DFT results

| Formula | Space group | System | Theory | Average volume per atom [Å^3/atom] | observed |
|---|---|---|---|---|---|
| zirconium tin oxide ZrSn2O6 | P-31m | - | LDA | 12 | - |
| CsRbGe2F6 | Pm | - | PBE0-1/3+SOC | 22 | - |
| tantalum titanium carbide TaTiC | P31m | - | SevenNet-0 (machine-learned potential) | 14 | - |
| Ti3Se5Te | P3m1 | - | r2SCAN+rVV10 | 23 | - |
| IrRu3 intermetallic | Imm2 | - | SevenNet-0 (machine-learned potential) | 14 | - |
| Cd4HgSSe4 | R3m | +0.8% biaxial strain in the (0001) plane | HSE06 | 29 | - |
| calcium magnesium antimonide CaMg2Sb2 | P-3m1 | - | MACE-MPA-0 (machine-learned potential) | 29 | volume 28.51 Å³/atom (diffraction) |
| Cs6OTe2 | P-3m1 | - | r²SCAN | 43 | - |